Simulation summary

1. Ca2Ag2CuNi7 (Pm): MACE-MPA-0 (machine-learned potential) E_f -0.1 eV atom⁻¹
2. V3Cr2C2N3 (R3m): SevenNet-l3i5 (machine-learned potential) E_f -0.6 eV atom⁻¹
3. WSSe (P3m1), +1.5% biaxial strain in the (0001) plane, other dimensions held: HSE06+D3 calculated smallest direct gap 0.962 eV, hole effective mass (harmonic mean over directions) 0.764 mₑ, E_strained − E_unstrained 7.196 meV atom⁻¹, half-trace of the in-plane stress tensor (compression negative) 4.059 GPa [measured: WSSe (alloy, P63/mmc): optical gap = 1.77 eV (1 layer, micro-photoluminescence peak)]
4. InAl4P4N (Imm2): GFN1-xTB (tight binding) Voigt–Reuss–Hill shear modulus 32.02 GPa, Hill Young's modulus E_H 83.70 GPa, ν_H 0.307, Vickers hardness (empirical model) 4.835 GPa, longitudinal acoustic velocity (polycrystalline average) 6.267 km s⁻¹, speed of sound (shear waves, polycrystal) 3.307 km s⁻¹